Calculated properties

formula & symmetry & case & method & result & experiment \\
\hline
YInF6 & P4/mmm & +1.5% biaxial strain in the (110) plane & r²SCAN & lattice constant a 4.258 angstrom; unit cell dimension c 8.596 angstrom; calculated density 3.387 g/cm^3; mean nearest-neighbour (NN) spacing 2.110 angstrom; shortest bond length from In to its first coordination sphere 2.079 angstrom; maximum distance from In to its first-shell neighbors 2.129 angstrom & - \\
orthorhombic O$_{8}$PbSi$_{2}$Zr & Pmmm & at a pressure of 2.5 GPa & GGA-PBE & lattice constant a 3.008 angstrom; cell parameter along the b axis 6.550 angstrom; unit cell dimension c 6.686 angstrom; calculated density 6.084 g/cm^3; mean nearest-neighbour (NN) spacing 1.906 angstrom; shortest bond length from Pb to its first coordination sphere 2.043 angstrom & - \\
tetragonal lanthanum antimonide La$_{2}$Sb & I4/mmm & under biaxial strain of -0.8% in the (001) plane & GGA-PBEsol & lattice constant a 4.536 angstrom; unit cell dimension c 18.10 angstrom; calculated density 7.127 g/cm^3; mean nearest-neighbour (NN) spacing 3.269 angstrom; shortest bond length from Sb to its first coordination sphere 3.299 angstrom; maximum distance from Sb to its first-shell neighbors 3.364 angstrom & unstrained La2Sb (I4/mmm): a = 4.629, c = 18.098 Å (diffraction), density 6.87 g/cm³ (298 K, X-ray density) \\
rhombohedral PtAu intermetallic & R-3m & - & r²SCAN & lattice constant a 2.831 angstrom; unit cell dimension c 14.12 angstrom; calculated density 19.92 g/cm^3; mean nearest-neighbour (NN) spacing 2.831 angstrom; shortest Au nearest-neighbor distance 2.831 angstrom & - \\
trigonal tin platinum telluride Sn$_{4}$PtTe$_{10}$ & P-3m1 & at a pressure of 8 GPa & rev-vdW-DF2 & lattice constant a 4.061 angstrom; unit cell dimension c 27.86 angstrom; calculated density 8.119 g/cm^3; mean nearest-neighbour (NN) spacing 2.891 angstrom; shortest bond length from Pt to its first coordination sphere 2.689 angstrom; maximum distance from Pt to its first-shell neighbors 2.689 angstrom & - \\
trigonal lead zinc telluride PbZnTe$_{2}$ & P3m1 & - & GGA-PBEsol & lattice constant a 4.238 angstrom; unit cell dimension c 21.32 angstrom; calculated density 7.929 g/cm^3; mean nearest-neighbour (NN) spacing 2.967 angstrom & - \\
orthorhombic Hf$_{2}$W intermetallic & Cmmm & [010] axis strained uniaxially by -1.2% & GGA-PBEsol & lattice constant a 3.322 angstrom; cell parameter along the b axis 14.23 angstrom; unit cell dimension c 4.788 angstrom; calculated density 15.88 g/cm^3; mean nearest-neighbour (NN) spacing 2.804 angstrom; shortest bond length from W to its first coordination sphere 2.635 angstrom & - \\
orthorhombic manganese copper antimonide MnCu$_{7}$Sb$_{4}$ & Amm2 & - & GGA-PBE & lattice constant a 4.033 angstrom; cell parameter along the b axis 8.049 angstrom; unit cell dimension c 12.42 angstrom; calculated density 8.127 g/cm^3; mean nearest-neighbour (NN) spacing 2.629 angstrom & - \\
KCo2SbAs & I4mm & - & GGA-PBEsol & lattice constant a 3.791 angstrom; unit cell dimension c 14.28 angstrom; calculated density 5.725 g/cm^3; mean nearest-neighbour (NN) spacing 2.523 angstrom; shortest bond length from Sb to its first coordination sphere 2.469 angstrom; maximum distance from Sb to its first-shell neighbors 2.469 angstrom & - \\
tetragonal AsGa$_{4}$P$_{3}$ & P-4m2 & under biaxial strain of -2.4% in the (001) plane & DFT-LDA & lattice constant a 3.764 angstrom; unit cell dimension c 11.11 angstrom; calculated density 4.713 g/cm^3; mean nearest-neighbour (NN) spacing 2.331 angstrom; shortest bond length from Ga to its first coordination sphere 2.323 angstrom; maximum distance from Ga to its first-shell neighbors 2.384 angstrom & - \\
monoclinic Ge$_{2}$In$_{2}$STe$_{4}$ & Cm & - & r²SCAN & lattice constant a 13.53 angstrom; cell parameter along the b axis 5.897 angstrom; unit cell dimension c 9.416 angstrom; calculated density 5.650 g/cm^3; mean nearest-neighbour (NN) spacing 2.690 angstrom; angle β between the conventional lattice vectors a and c 134.1 degrees & - \\
I$_{2}$Te$_{2}$Th & - & 2D sheet & r²SCAN & lattice constant a 7.852 angstrom; cell parameter along the b axis 14.43 angstrom; mean nearest-neighbour (NN) spacing 3.005 angstrom; vertical height h between the lowest and highest atoms 4.942 angstrom & - \\
stannite copper manganese tin selenide & I-42m & - & GGA-PBEsol & lattice constant a 5.703 angstrom; unit cell dimension c 11.29 angstrom; calculated density 5.575 g/cm^3; mean nearest-neighbour (NN) spacing 2.428 angstrom & a = 5.762 Å (tetragonal), density 5.42 g/cm³ (tetragonal, experimental density) \\
tetragonal CN$_{2}$Ti$_{2}$Zr & I4/mmm & under biaxial strain of -4.5% in the (110) plane & r²SCAN & lattice constant a 3.115 angstrom; unit cell dimension c 12.47 angstrom; calculated density 6.245 g/cm^3; mean nearest-neighbour (NN) spacing 2.028 angstrom; shortest bond length from Zr to its first coordination sphere 2.127 angstrom; maximum distance from Zr to its first-shell neighbors 2.276 angstrom & - \\
monoclinic As$_{3}$In$_{4}$Sb & Cm & [100] axis strained uniaxially by +1.6% & GGA-PBEsol & lattice constant a 14.77 angstrom; cell parameter along the b axis 4.375 angstrom; unit cell dimension c 7.564 angstrom; calculated density 5.570 g/cm^3; mean nearest-neighbour (NN) spacing 2.665 angstrom; shortest bond length from In to its first coordination sphere 2.626 angstrom & - \\
trigonal hafnium zirconium selenide Hf$_{4}$ZrSe$_{10}$ & P-3m1 & - & PBE+D3(BJ) & lattice constant a 3.719 angstrom; unit cell dimension c 30.35 angstrom; calculated density 7.287 g/cm^3; mean nearest-neighbour (NN) spacing 2.670 angstrom & - \\
monoclinic LiNaNbO$_{6}$Ta & C2 & [001] axis strained uniaxially by -1.5% & GGA-PBE & lattice constant a 5.178 angstrom; cell parameter along the b axis 9.761 angstrom; unit cell dimension c 5.293 angstrom; calculated density 5.028 g/cm^3; mean nearest-neighbour (NN) spacing 2.001 angstrom; shortest bond length from Ta to its first coordination sphere 1.960 angstrom & - \\
rhombohedral MoSTe & R3m & under biaxial strain of +2.4% in the (0001) plane & PBE+D3(BJ) & lattice constant a 3.407 angstrom; unit cell dimension c 18.84 angstrom; calculated density 6.721 g/cm^3; mean nearest-neighbour (NN) spacing 2.534 angstrom; shortest bond length from S to its first coordination sphere 2.439 angstrom; maximum distance from S to its first-shell neighbors 2.439 angstrom & - \\
Ge3Si3N8 & R3 & - & GGA-PBE & lattice constant a 9.440 angstrom; unit cell dimension c 5.796 angstrom; calculated density 4.613 g/cm^3; mean nearest-neighbour (NN) spacing 1.774 angstrom; shortest bond length from Ge to its first coordination sphere 1.823 angstrom; maximum distance from Ge to its first-shell neighbors 1.875 angstrom & - \\
trigonal GeSi & P-3m1 & under biaxial strain of -2.4% in the (0001) plane & GGA-PBEsol & lattice constant a 3.822 angstrom; unit cell dimension c 13.03 angstrom; calculated density 4.058 g/cm^3; mean nearest-neighbour (NN) spacing 2.364 angstrom; shortest bond length from Ge to its first coordination sphere 2.365 angstrom; maximum distance from Ge to its first-shell neighbors 2.453 angstrom & - \\
Ta5MoC3N3 & P3m1 & +2% uniaxial strain along [11-20] & GGA-PBEsol & lattice constant a 2.985 angstrom; unit cell dimension c 16.33 angstrom; calculated density 14.04 g/cm^3; mean nearest-neighbour (NN) spacing 2.177 angstrom; shortest bond length from Ta to its first coordination sphere 2.169 angstrom; maximum distance from Ta to its first-shell neighbors 2.252 angstrom & - \\
hexagonal Mg2Ni & P6222 & - & GGA-PBEsol & lattice constant a 5.142 angstrom; unit cell dimension c 13.07 angstrom; calculated density 3.571 g/cm^3; mean nearest-neighbour (NN) spacing 2.617 angstrom & a = 5.212, c = 13.247 Å (hexagonal), density 3.43 g/cm³ (hexagonal, calculated from unit cell) \\
monoclinic cadmium zinc chloride CdZnCl$_{4}$ & C2/m & - & PBE+D3(BJ) & lattice constant a 11.82 angstrom; cell parameter along the b axis 3.684 angstrom; unit cell dimension c 6.445 angstrom; calculated density 3.851 g/cm^3; mean nearest-neighbour (NN) spacing 2.507 angstrom; angle β between the conventional lattice vectors a and c 100.9 degrees & - \\
trigonal niobium molybdenum nitride NbMoN$_{2}$ & P-3m1 & under biaxial strain of -2% in the (0001) plane & r²SCAN & lattice constant a 2.830 angstrom; unit cell dimension c 5.814 angstrom; calculated density 8.928 g/cm^3; mean nearest-neighbour (NN) spacing 2.177 angstrom; shortest bond length from N to its first coordination sphere 2.168 angstrom; maximum distance from N to its first-shell neighbors 2.207 angstrom & - \\
tetragonal B$_{2}$S$_{2}$Te & I4$_{1}$md & - & GGA-PBE & lattice constant a 6.252 angstrom; unit cell dimension c 8.735 angstrom; calculated density 4.151 g/cm^3; mean nearest-neighbour (NN) spacing 2.008 angstrom; shortest bond length from Te to its first coordination sphere 2.259 angstrom; maximum distance from Te to its first-shell neighbors 2.259 angstrom & - \\
tetragonal Ni$_{6}$SbTe$_{2}$ & I4mm & under biaxial strain of -1% in the (110) plane & DFT-LDA & lattice constant a 3.739 angstrom; unit cell dimension c 18.49 angstrom; calculated density 9.372 g/cm^3; mean nearest-neighbour (NN) spacing 2.493 angstrom; shortest bond length from Te to its first coordination sphere 2.439 angstrom; maximum distance from Te to its first-shell neighbors 2.675 angstrom & - \\
wurtzite GaN & P63mc & at 12 GPa & GGA-PBEsol & lattice constant a 3.122 angstrom; unit cell dimension c 5.089 angstrom; calculated density 6.474 g/cm^3; mean nearest-neighbour (NN) spacing 1.909 angstrom; shortest bond length from Ga to its first coordination sphere 1.909 angstrom; maximum distance from Ga to its first-shell neighbors 1.915 angstrom & GaN (P63mc) at ambient pressure: a = 3.19 Å (300 K), density 6.1 g/cm³ (298 K) \\
tetragonal barium strontium molybdenum oxide BaSrMo$_{2}$O$_{6}$ & P4/mmm & - & GGA-PBEsol & lattice constant a 3.988 angstrom; unit cell dimension c 7.972 angstrom; calculated density 6.716 g/cm^3; mean nearest-neighbour (NN) spacing 2.149 angstrom; shortest bond length from Mo to its first coordination sphere 1.963 angstrom; maximum distance from Mo to its first-shell neighbors 2.023 angstrom & - \\
orthorhombic Pb$_{4}$S$_{2}$SeTe & Cmmm & [010] axis strained uniaxially by +1% & GGA-PBEsol & lattice constant a 8.627 angstrom; cell parameter along the b axis 12.33 angstrom; unit cell dimension c 4.306 angstrom; calculated density 7.971 g/cm^3; mean nearest-neighbour (NN) spacing 3.025 angstrom; shortest bond length from Se to its first coordination sphere 2.980 angstrom & - \\
Co2PtPd & Pmmm & +1.5% biaxial strain in the (001) plane & GGA-PBEsol & lattice constant a 2.679 angstrom; cell parameter along the b axis 3.726 angstrom; unit cell dimension c 5.234 angstrom; calculated density 13.33 g/cm^3; mean nearest-neighbour (NN) spacing 2.601 angstrom; shortest bond length from Pd to its first coordination sphere 2.617 angstrom & - \\
ZrNb5CN5 & P4mm & +1.6% uniaxial strain along [001] & GGA-PBEsol & lattice constant a 3.109 angstrom; unit cell dimension c 13.50 angstrom; calculated density 8.115 g/cm^3; mean nearest-neighbour (NN) spacing 2.192 angstrom; shortest bond length from C to its first coordination sphere 2.167 angstrom; maximum distance from C to its first-shell neighbors 2.200 angstrom & - \\
monoclinic Cd$_{5}$S$_{4}$Se & Cm & - & r²SCAN & lattice constant a 13.92 angstrom; cell parameter along the b axis 4.197 angstrom; unit cell dimension c 10.28 angstrom; calculated density 4.893 g/cm^3; mean nearest-neighbour (NN) spacing 2.557 angstrom; angle β between the conventional lattice vectors a and c 119.6 degrees & - \\